First-principles data

When monoclinic indium tantalate is calculated with mBJ, the calculated E_gap is 5.22 eV.
We ran PET-OMAD-S+D3(BJ) (machine-learned potential) on aluminum monosulfide (P-3m1, trigonal) and found that its C44 is 15.37 GPa and its polycrystalline Poisson's ratio ν (Hill average) is 0.242.
We ran rVV10 on Sr2TeI2 (R-3m, rhombohedral) and found that its K0 is 19 GPa.
When Rb2AuBr7 (I4/mmm, tetragonal) is calculated with HSE06, the average volume per atom is 38.2 Å³ per atom.
We ran HSE06 on Sn2MnTe2F2 (P-4m2, tetragonal) and found that its electron effective mass m* is 0.29 m_e.
When Sr3HfSnO7 (I4mm, tetragonal) is calculated with MACE-MPA-0 (machine-learned potential), the lowest zone-centre optic mode frequency (negative when imaginary) is 42.05 1/cm.
When Ti2Co3Al2 (R3m, rhombohedral) is calculated with SevenNet-l3i5 (machine-learned potential), the K0 is 139 GPa.
We ran M11-L on ordered Al0.75Ga0.25PS3Se (P1, triclinic) and found that its electron effective mass m* is 0.87 m_e.
When Mg5ZnS2Te4 (Cm) is calculated with PBEsol, the heat of formation is -0.90 eV per atom.
We ran PBEsol on cobalt(III) sulfide (R-3c, rhombohedral) and found that its mass per unit volume is 5.271 g/cm3, its mean nearest-neighbour distance is 2.193 Å, its lattice parameter a is 5.617 Å, its lattice parameter c is 14.81 Å and its mean distance between the cobalt site and the 6 closest atoms is 2.228 Å. Experiment gives Co2S3 (phase not stated) a density of 4.8 g/cm³.
We ran r2SCAN on Ca2MgAg4Al3 (P-4m2, tetragonal) (remark: doubtful) and found that its lattice parameter a is 4.389 Å and its lattice parameter c is 11.07 Å.
We ran PBEsol on Sr2CrNbO6 (Fm-3m) (spins ferromagnetic) and found that its average volume per atom is 12.1 Å³ per atom.
When trifluoroiodomethane (Cmc21, orthorhombic) is calculated with BEEF-vdW, the average volume per atom is 21.8 Å³ per atom.
When Rh3MnAs4 (Pm, monoclinic) is calculated with LDA, the density of states within about 0.2 eV of the Fermi energy is 0.561 states/eV per atom, the spin polarization P close to the Fermi level is -8.19 % and the maximum spin magnetic moment on a single atom is 1.543 Bohr magnetons.
We ran HSE06 on Ca4ZnPb2 (R-3m, rhombohedral) and found that its average volume per atom is 31.9 Å³ per atom.
We ran r2SCAN+D3(BJ) on Nb2SiSTe (P3m1, trigonal) and found that its density of states within about 0.2 eV of the Fermi energy is 0.326 states/eV per atom.
We ran PBEsol on SrTa4O11 (P6322) and found that its average volume per atom is 13.0 Å³ per atom. When SrTa4O11 (P6322) is measured, the volume is 13.05 Å³/atom (295 K, diffraction).
We ran HISS on In4Pd6SnPb (C2/m, monoclinic) and found that its density of states within about 0.4 eV of the Fermi energy is 0.221 states/eV per atom.
We ran GLLB-SC on H2Ca2O3 (P-3m1, trigonal) (+1.6% uniaxial deformation along [11-20], cell otherwise fixed) (remark: doubtful) and found that its hole conductivity effective mass (directional harmonic mean) is 2.140 m_e.
We ran HSE06 on ordered In0.4Ga0.6As0.4Sb0.6 (R3m, rhombohedral) and found that its calculated E_gap is 0.00 eV.
We ran PBEsol on HfSi2O6 (C2, monoclinic) and found that its calculated E_gap is 5.13 eV.
We ran vdW-DF2 on Mo2VSe2Te4 (P3m1, trigonal) (+2% equibiaxial strain in (0001), other strain components zero) and found that its total magnetic moment per atom is 0.12 μB per atom.
We ran BLYP on Mg5ZnSe3Te3 (P3m1) and found that its average volume per atom is 31.4 Å³ per atom.
When Rb2InBiI6 (R3) is calculated with HSE06, the calculated smallest valence-to-conduction band gap at the same k-point is 1.671 eV.
When NbTiMoS6 (P3m1, trigonal) (under biaxial strain of -2% in the (0001) plane) is calculated with r2SCAN+rVV10, the calculated E_gap is 0.00 eV.
We ran MS1 on δ-TaNi3 and found that its average volume per atom is 11.8 Å³ per atom. In experiments on it, the volume is 12.34 Å³/atom (diffraction).
When Sc3C2 (R-3m, rhombohedral) (under an applied pressure of 5 GPa) is calculated with PBEsol, the average volume per atom is 15.2 Å³ per atom.
We ran r2SCAN on CsCl-type RhHf and found that its average volume per atom is 17.1 Å³ per atom. Experimentally, it has a volume of 16.80 Å³/atom (diffraction).
We ran HSE06 on copper germanium sulfide (Imm2, orthorhombic) (under biaxial strain of +4.5% in the (100) plane) (remark: doubtful) and found that its calculated smallest valence-to-conduction band gap at the same k-point is 0.762 eV. Experimentally, unstrained Cu2GeS3 (Cc) has a band gap of 1.65 eV (powder, 295 K, quantum-efficiency edge).
We ran PBEsol on BaLaTi2N5 (P4/mmm, tetragonal) (under uniaxial strain of +1% in the [001] direction) and found that its average volume per atom is 14.0 Å³ per atom.
We ran r2SCAN+D3(BJ) on LaInCl6 (C2/c, monoclinic) (remark: doubtful: it includes the strain energy of another functional's geometry) and found that its heat of formation is -2.05 eV per atom.
When CsNaTlPO4 (I-4) is calculated with HSE06+BSE, the ground-state direct-exciton binding energy is 1.093 eV, the first bright exciton energy EX is 3.773 eV and the index of refraction at 589 nm (excitons included) is 1.953.